crystal; space group; case; functional; remark; result; expt.
LaYNi8Ge2 (lanthanum yttrium nickel germanide); Immm, No. 71; -; r2SCAN+rVV10; -; "density of states within about 0.4 eV of the Fermi level 0.627 states/eV per atom; energy of mixing from LaNi4Ge and YNi4Ge in the Cmmm structure 0.952 meV/atom"; -
LaBaTeS; C2/m, No. 12; -; PBEsol; -; "density of states within about 0.4 eV of the Fermi level 0.473 states/eV per atom; shear modulus (Hill average) 28.24 GPa; Young's modulus (Hill average) 71.81 GPa; highest zone-centre vibration of the computed cell 208.6 cm⁻¹; energy of mixing from BaLaTe2 and BaLaS2 in the R-3m structure 52.47 meV/atom; Poisson's ratio (Hill average) 0.271"; -
Nb3In; P4/mmm; -; r2SCAN-L; -; density of states within about 0.4 eV of the Fermi level 0.675 states/eV per atom; -
Nb4Rh4Sn3Sb (niobium rhodium tin antimonide); P-43m, No. 215; +0.5% biaxial strain parallel to (111); TM; -; density of states within about 0.4 eV of the Fermi level 0.884 states/eV per atom; -
Co-Ga compound CoGa; R-3m, No. 166; -; PBEsol; -; "density of states within about 0.4 eV of the Fermi level 0.620 states/eV per atom; shear modulus (Hill average) 75.85 GPa; Young's modulus (Hill average) 202.3 GPa; elastic constant C11 250.6 GPa; elastic constant C12 178.2 GPa; elastic constant C44 123.8 GPa"; -
LiCo2Ge (lithium cobalt germanide); I4/mmm, No. 139; -; r2SCAN; -; density of states within about 0.4 eV of the Fermi level 0.616 states/eV per atom; -
In7N3As3Sb; Imm2, No. 44; uniaxial strain ε = -2.4% along [001]; PBEsol; -; "density of states within about 0.4 eV of the Fermi level 0.155 states/eV per atom; energy relative to the unstrained cell 1.417 meV/atom; uniaxial stress, positive in tension -0.842 GPa"; -
FeO (iron oxide); Cmcm, No. 63; -; LDA; -; "density of states within about 0.4 eV of the Fermi level 0.718 states/eV per atom; largest spin moment on one atom 3.471 μB"; FeO (Fm-3m): ordered moment 4.03 μB (for Fe, for the composition Fe₀.₉₉O, at 8 K, by neutron diffraction, on a powder)
V2Se3Te; P-6m2, No. 187; -; HSE06+D3(BJ); -; "density of states within about 0.4 eV of the Fermi level 0.143 states/eV per atom; spin polarisation near the Fermi level 0.28 %; largest spin moment on one atom 1.304 μB"; -
Mg2ScTi3C2Sn2; Fmmm, No. 69; -; LDA; -; density of states within about 0.4 eV of the Fermi level 0.683 states/eV per atom; -
La-Cu-Ga compound LaCuGa; Imm2, No. 44; at the lattice parameters of LaPdGa; r2SCAN-L; -; density of states within about 0.4 eV of the Fermi level 0.605 states/eV per atom; -
Nb-Mo-W compound Nb2Mo5W; I4/mmm, No. 139; -; r2SCAN; -; "density of states within about 0.4 eV of the Fermi level 0.488 states/eV per atom; highest zone-centre vibration of the computed cell 275.0 cm⁻¹; energy of mixing from NbW3 and NbMo3 in the P4/mmm structure -11.82 meV/atom"; -
Hf-Ti-In compound Hf3Ti3In2; C222, No. 21; -; r2SCAN; doubtful: the average over energy may be far from the value at the Fermi level itself, and can even change the other way; density of states within about 0.4 eV of the Fermi level 0.902 states/eV per atom; -
CaYTeSe; Cm; -; r2SCAN; -; density of states within about 0.4 eV of the Fermi level 0.397 states/eV per atom; -
Ca-La-Y-Zn compound Ca4LaY3Zn4; Cm, No. 8; -; optB88-vdW; -; density of states within about 0.4 eV of the Fermi level 0.966 states/eV per atom; -
Ga6N2SbAs3; P1, No. 1; -; PBEsol; -; "density of states within about 0.4 eV of the Fermi level 0.082 states/eV per atom; shear modulus (Hill average) 46.73 GPa; Young's modulus (Hill average) 118.1 GPa; highest zone-centre vibration of the computed cell 580.7 cm⁻¹; energy of mixing from Ga3NAs2 and Ga3NSb2 in the Imm2 structure 16.03 meV/atom; Poisson's ratio (Hill average) 0.264"; -